Cs2ClBr [P4mm]
functional: PET-OMAD-S (machine-learned potential)
volume: 35.8 Å³/atom

Ga2Ge2Te5 [Cm, #8]
functional: PBE
mean distance from the Ga site to its 6 nearest neighbours: 2.947 Å

monoclinic gallium sesquioxide, +1.5% uniaxial strain along [100]
functional: PBEsol
energy relative to the unstrained cell: 0.948 meV/atom
uniaxial stress, positive in tension: 2.118 GPa

MoNa2O6Re [R-3, #148], +3.6% shear strain between [1-100] and [0001]
functional: PBEsol
density of states within about 0.2 eV of the Fermi level: 0.276 states/eV per atom

BaPbZr2O6 [P4/mmm]
functional: LDA
energy relative to the Amm2 structure: 17.96 meV/atom

Al3InMg3O12Sc2 [Cm, #8], +0.5% biaxial strain in the (001) plane
functional: PBEsol
volume: 11.0 Å³/atom

GaN5Sc3Y [Cm, #8]
functional: PBEsol
computed band gap: 0.38 eV

antifluorite dilithium selenide
functional: PBEsol
volume: 17.5 Å³/atom
expt.: volume 18.05 Å³/atom (diffraction)